Calculated properties

At the DFT (r2SCAN) level, the (110) surface of CoPt3 (space group P4/mmm) (5.8 Å film) shows a work function of 5.34 eV.
At the BEEF-vdW level, a (101)-oriented Fe2CoB2 surface (space group P4/mbm) (3.8 Å film) (remark: doubtful: it includes the strain energy of another functional's geometry) shows a surface energy of 2.91 J/m².
According to hybrid DFT (HSE06), LiCrSe2 (space group P-3m1) has a volume of 18.4 Å³ per atom.
According to DFT (PBEsol), a (101) surface slab of EuRu2As2 (about 8 Å thick, with Sb for the outermost As) has a mean distance to the nearest neighbour of 2.568 Å, a height between the outermost atoms of 7.282 Å and a distance from a replaced site to the nearest atom of the rest of the film of 2.542 Å.
At the DFT (r2SCAN) level, a (11-20)-oriented Ag3Cu surface (space group P-6m2) (7.0 Å film) shows a calculated band gap of 0.00 eV.
According to hybrid DFT (HSE06), a (10-10)-oriented Zr3FeAl3Si2 surface (space group P-62m) (22.8 Å film) has a work function of 3.59 eV.
At the SevenNet-0 (machine-learned potential) level, the (100) surface of NbW4Mo (space group Cmm2) (9.5 Å film) shows a surface energy of 3.81 J/m².
At the PET-OMAD-S (machine-learned potential) level, neutral Ba_i in BaGa3Si (space group I4mm) (45-atom cell, from the pure elements) shows a formation energy of 3.21 eV.
At the MACE-MPA-0 (machine-learned potential) level, Fe_Rh (site 1 of 2) in NbRh (space group Pmma) (1 in 12) shows a substitution energy of 1.05 eV.
At the MACE-MPA-0 (machine-learned potential) level, WFe3 (space group Pm-3m) shows a volume of 11.6 Å³ per atom.
At the hybrid DFT (HSE06) level, Sc3Ir2In3 (space group P-62m) (remark: doubtful: it includes the strain energy of another functional's geometry) shows a formation energy of -0.79 eV per atom.
According to PBEsol+D3(BJ), Cd4Zn2SeS3Te2 (space group Cm) (remark: doubtful: it includes the strain energy of another functional's geometry) has an energy of mixing from Cd2ZnS2Te and Cd2ZnSe2Te in the P3m1 structure of 7.394 meV/atom.
According to hybrid DFT (HSE06), ordered PuAs0.25P0.75 (space group Pm-3m) (remark: doubtful: it includes the strain energy of another functional's geometry) has an energy of mixing from PuAs and PuP in the Fm-3m structure of -161.7 meV/atom.
According to DFT (r2SCAN), Pd3PtSn8 (space group Pm-3m) has an energy of mixing from PtSn2 and PdSn2 in the Fm-3m structure of 2.854 meV/atom.
According to DFT-LDA, a (010)-oriented Bi2AsS2 surface (space group C2/m) (4.0 Å film) has a calculated band gap of 1.04 eV.
According to DFT (PBEsol), NaAgGaBO4 (space group I-4) has a bulk modulus of 127 GPa.
At the rVV10 level, CrAlSe3 (space group P2_1/m) (remark: doubtful) shows a hole mass (harmonic mean over directions) of 0.953 m_e.
According to hybrid DFT (HSE06), neutral V_O (site 3 of 3) in Ba2LaRuO6 (space group P-1) (30-atom cell, from the pure elements) (remark: not the ground state; doubtful: it includes the strain energy of another functional's geometry) has a formation energy of 4.10 eV.
According to DFT (r2SCAN), Hf_Zr (site 4 of 4) in Zr4VCN4 (space group Cm) (1 in 12) (remark: doubtful) has a substitution energy of 0.09 eV.
According to DFT (r2SCAN), Si8CGe7 (space group Pmm2) has a lattice constant a of 3.822 Å, a lattice constant b of 7.647 Å and a lattice constant c of 10.79 Å.
At the hybrid DFT (HSE06) level, a (010)-oriented Ni2InTe surface (space group Pbcm) (10.2 Å film) (remark: doubtful: it includes the strain energy of another functional's geometry) shows a surface energy of 0.84 J/m².
At the PBEsol+DMFT level, Ag2MoO4 (space group Fd-3m) shows a largest lasting moment of a d shell in the paramagnet of 0.063 μB and a largest instantaneous moment of a d shell of 1.568 μB.
At the DFT (PBEsol) level, neutral V_In in Ti3Ir4In (space group P4/mmm) (32-atom cell) shows a density of states within about 0.4 eV of the Fermi level of 0.611 states/eV per atom.
At the optPBE-vdW level, ordered InGaS0.5Te2.5 (space group Cm) shows a density of states within about 0.2 eV of the Fermi level of 0.060 states/eV per atom.
At the r2SCAN+rVV10 level, neutral V_C (next to 1 Cr, 1 Ta and 4 Zr) in CrZr2TaC4 (space group Cmmm) (32-atom cell) shows a density of states within about 0.4 eV of the Fermi level of 0.233 states/eV per atom, a spin polarisation near the Fermi level of 20.28 %, a net spin moment of the cell of 9.692 μB and a largest spin moment on one atom of 2.450 μB.
According to PBEsol+DMFT, C_N (site 7 of 8) in Ti5Cr3N8 (space group P4mm) (6.25% C) has a largest lasting moment of a d shell in the paramagnet of 2.105 μB and a largest instantaneous moment of a d shell of 2.618 μB.
At the r2SCAN+D3(BJ) level, neutral V_Sn (4-fold site) in ordered SnGe1.5Si0.5N4 (space group R3m) (28-atom cell, from the pure elements) shows a formation energy of 8.06 eV.
According to DFT (PBEsol), a (101) surface slab of calcium chloride (about 14 Å thick, with Br for the outermost Cl) has a mean distance to the nearest neighbour of 2.707 Å, a height between the outermost atoms of 12.68 Å and a distance from a replaced site to the nearest atom of the rest of the film of 2.775 Å.
At the TPSSh level, iron disilicide (space group P4_2/mnm) shows a volume of 14.3 Å³ per atom. As measured, FeSi2 (P4/mmm) has a volume of 12.88 Å³/atom (diffraction).
According to DFT (r2SCAN), a (010)-oriented CrRu5 surface (space group Cm) (6.7 Å film) (remark: doubtful: the cells may be in different spin or electronic states, so their differences needn't come from the stated change) has a surface energy of 3.16 J/m².
According to DFT (r2SCAN), a (110)-oriented HgTl surface (space group Pm-3m) (10.6 Å film) (remark: doubtful) has a density of states within about 0.2 eV of the Fermi level of 0.491 states/eV per atom.
At the PET-OMAD-S (machine-learned potential) level, BaIn3Bi (space group I4mm) shows an elastic constant C11 of 19.04 GPa, an elastic constant C12 of 39.98 GPa, an elastic constant C13 of 32.13 GPa, an elastic constant C33 of 39.50 GPa and an elastic constant C44 of -2.63 GPa.